Calculated properties

According to HSE12+SOC, CaInBr$_3$ (Cmcm) has a calculated smallest valence-to-conduction band gap at the same k-point of 4.346 eV.
At the r2SCANh level, Ba$_2$TlTaO$_6$ (Fm$\bar{3}$m) (+1.6% uniaxial strain along [001]) shows a calculated smallest valence-to-conduction band gap at the same k-point of 3.949 eV, an E$_{strain}$ of 1.871 meV atom⁻¹ and a uniaxial stress σ (positive in tension) of 2.668 GPa.
At the DD-RSH-CAM level, wolframite-type InVO4 (P2/c) (+1.5% biaxial strain in the (001) plane) shows a calculated smallest valence-to-conduction band gap at the same k-point of 3.974 eV.
At the HSE level, Ca6Se3O2 (C2/m) (-0.5% biaxial strain in the (001) plane) shows a calculated smallest valence-to-conduction band gap at the same k-point of 1.034 eV.
At the HSE level, stannite-type CZTS shows a calculated smallest valence-to-conduction band gap at the same k-point of 1.260 eV.
At the mBJ level, Ba$_6$Se$_3$TeS$_2$ (C2/m) shows a calculated smallest valence-to-conduction band gap at the same k-point of 2.761 eV.
At the GW (G0W0@HSE06) level, bismuth niobate (BiNbO$_4$) (P2/c) shows a calculated smallest valence-to-conduction band gap at the same k-point of 3.607 eV. In experiments on BiNbO4 (P-1), the optical gap is 3.36 eV (at an unstated temperature, by diffuse reflectance, on a polycrystal).
At the r2SCAN+D3(BJ) level, chloromagnesite (magnesium chloride) (+3.6% shear strain between [1-100] and [11-20]) shows a calculated smallest valence-to-conduction band gap at the same k-point of 6.420 eV. As measured, unstrained MgCl2 (R-3m) has a band gap of 9.2 eV.
According to vdW-DF2, Cs$_2$AuBr (R$\bar{3}$m) (on the lattice of Cs2AuCl) has a calculated smallest valence-to-conduction band gap at the same k-point of 3.049 eV.
According to r²SCAN, LiBa$_4$CuC$_2$O$_{10}$ (I$\bar{4}$2m) has a calculated smallest valence-to-conduction band gap at the same k-point of 1.946 eV.
According to HSE06+D3, AlSCl (P3m1) (+1.5% uniaxial strain along [1-100]) has a calculated smallest valence-to-conduction band gap at the same k-point of 5.071 eV, an E$_{strain}$ of 1.315 meV atom⁻¹ and a uniaxial stress σ (positive in tension) of 1.214 GPa.
At the HSE level, PbGeS$_2$ (R$\bar{3}$m) shows a calculated smallest valence-to-conduction band gap at the same k-point of 0.473 eV.
According to GGA-PBEsol, gallium antimonide (GaSb) (remark: doubtful: the gap is so narrow that the bands may be crossed or inverted) has a calculated smallest valence-to-conduction band gap at the same k-point of 0.028 eV. Experimentally, it has a band gap of 0.68 eV (sphalerite, 298 K).
According to GGA-PBEsol, Pb$_2$GeSSe$_2$ (I4mm) has a calculated smallest valence-to-conduction band gap at the same k-point of 0.391 eV.
According to HISS, CuAl$_3$As$_2$S$_2$ (P$\bar{4}$m2) has a calculated smallest valence-to-conduction band gap at the same k-point of 2.687 eV.
At the HSE level, CdHgZn2Se4 (P3m1) (on the lattice of CdHgZn2S4) shows a calculated smallest valence-to-conduction band gap at the same k-point of 1.447 eV.
According to HSE06+D3(BJ), selenium disulfide (SeS$_2$) (C2) (+1% uniaxial strain along [010]) has a calculated smallest valence-to-conduction band gap at the same k-point of 2.812 eV.
At the HISS level, In$_7$NAs$_6$ (R3) shows a calculated smallest valence-to-conduction band gap at the same k-point of 0.449 eV.
At the LDA (VWN) level, Ca2Al2S2Se3 (P-3m1) shows a calculated smallest valence-to-conduction band gap at the same k-point of 0.988 eV.
According to B1WC, magnesium carbonate (MgCO$_3$) (P321) (-1% uniaxial strain along [0001]) has a calculated smallest valence-to-conduction band gap at the same k-point of 6.883 eV.
At the HSE level, Zr$_2$SSe$_3$ (P$\bar{3}$m1) shows a calculated smallest valence-to-conduction band gap at the same k-point of 1.241 eV and a direction-averaged hole mass m$_h$ (harmonic mean) of 0.575 m₀.
According to HSE, 15R-zinc sulphide (R3m) (-4.5% uniaxial strain along [1-100]) has a calculated smallest valence-to-conduction band gap at the same k-point of 3.296 eV. When unstrained ZnS (sphalerite, F-43m) is measured, the band gap is 3.54 eV (298 K).
At the GW (G0W0@r2SCAN) level, BeHg$_3$S$_4$ (I$\bar{4}$2m) (+0.5% biaxial strain in the (001) plane) shows a calculated smallest valence-to-conduction band gap at the same k-point of 1.312 eV.
According to M08-SO, Mg$_2$Zn$_3$S$_5$ (R3m) has a calculated smallest valence-to-conduction band gap at the same k-point of 5.373 eV.